According to DFT-r2SCAN, MnZr24W7N48 (Cm, monoclinic) (remark: the magnetic order is undecided) has a maximum atomic magnetic moment μ_max of 0.84 μB and a magnetization of 0.01 T.
According to r²SCAN+D4, TiBiH (P4/nmm, tetragonal) (remark: the magnetic order is undecided) has a maximum atomic magnetic moment μ_max of 0.08 μB, a magnetization of 0.03 T, a modulus of the electron spin polarization P(EF) of 7 % and a ferromagnetic stabilization energy relative to the lowest competing magnetic order of 1 meV per magnetic atom.
At the r²SCAN+rVV10 level, BaCe2O4 (Pnma, orthorhombic) (remark: the magnetic order is undecided) shows a maximum atomic magnetic moment μ_max of 0.92 μB, a magnetization of 0.19 T, a modulus of the electron spin polarization P(EF) of 88 % and a ferromagnetic stabilization energy relative to the lowest competing magnetic order of 1 meV per magnetic atom.
According to DFT-r2SCAN, NaGdCoWO6 (P21) has a maximum atomic magnetic moment μ_max of 6.86 μB, a magnetization of 0.00 T and a ferromagnetic stabilization energy relative to the lowest competing magnetic order of -4 meV per magnetic atom.
According to DFT-r2SCAN, CeCoAl4 (Pmma, orthorhombic) (remark: the magnetic order is undecided) has a maximum atomic magnetic moment μ_max of 0.91 μB, a magnetization of 0.12 T and a modulus of the electron spin polarization P(EF) of 72 %.
According to DFT-r2SCAN, Mn3WS6 (R3, rhombohedral) (remark: the magnetic order is undecided) has a maximum atomic magnetic moment μ_max of 4.11 μB, a magnetization of 0.31 T and a ferromagnetic stabilization energy relative to the lowest competing magnetic order of -85 meV per magnetic atom.
At the DFT-r2SCAN level, Y3ZrO (Pm-3m, cubic) shows a maximum atomic magnetic moment μ_max of 1.22 μB, a magnetization of 0.00 T, a modulus of the electron spin polarization P(EF) of 0.00 % and a ferromagnetic stabilization energy relative to the lowest competing magnetic order of -121 meV per magnetic atom.
According to DFT-r2SCAN, ZrTi2Ge (I-4, tetragonal) has a maximum atomic magnetic moment μ_max of 0.48 μB, a magnetization of 0.00 T and a modulus of the electron spin polarization P(EF) of 0.00 %.
At the r²SCAN0 level, pyrophanite (MnTiO3) shows a maximum atomic magnetic moment μ_max of 4.21 μB, a magnetization of 0.00 T and a ferromagnetic stabilization energy relative to the lowest competing magnetic order of -28 meV per magnetic atom. In the lab, it shows an ordered moment of 4.55 μB (powder, for Mn, 4.2 K, neutron diffraction).
According to DFT (LDA), FeAg24Sn7 (Imm2, orthorhombic) (remark: the magnetic order is undecided) has a maximum atomic magnetic moment μ_max of 2.95 μB, a magnetization of 0.06 T, a modulus of the electron spin polarization P(EF) of 27 % and a ferromagnetic stabilization energy relative to the lowest competing magnetic order of 2 meV per magnetic atom.
According to r²SCAN+rVV10, NbSeS (R3m, rhombohedral) has a maximum atomic magnetic moment μ_max of 0.45 μB, a magnetization of 0.00 T and a ferromagnetic stabilization energy relative to the lowest competing magnetic order of -5 meV per magnetic atom.
According to DFT-r2SCAN, Ni5Rh4 (I4/mmm) has a maximum atomic magnetic moment μ_max of 1.04 μB, a magnetization of 0.87 T, a modulus of the electron spin polarization P(EF) of 38 % and a ferromagnetic stabilization energy relative to the lowest competing magnetic order of 50 meV per magnetic atom.
According to DFT-r2SCAN, Y15WPt16P16 (Fmm2, orthorhombic) has a maximum atomic magnetic moment μ_max of 1.05 μB and a magnetization of 0.04 T.
According to DFT-r2SCAN, Cr2GaC (P63/mmc, hexagonal) has a maximum atomic magnetic moment μ_max of 1.84 μB, a magnetization of 0.00 T, a modulus of the electron spin polarization P(EF) of 0.00 % and a ferromagnetic stabilization energy relative to the lowest competing magnetic order of -102 meV per magnetic atom.
According to r²SCAN+rVV10, Gd2GeBr2 (P-3m1, trigonal) has a maximum atomic magnetic moment μ_max of 7.04 μB, a magnetization of 0.00 T and a ferromagnetic stabilization energy relative to the lowest competing magnetic order of -14 meV per magnetic atom.
According to r²SCAN+U, CaCo3O(PO4)3 (P21/m, monoclinic) has a maximum atomic magnetic moment μ_max of 3.02 μB and a magnetization of 0.00 T.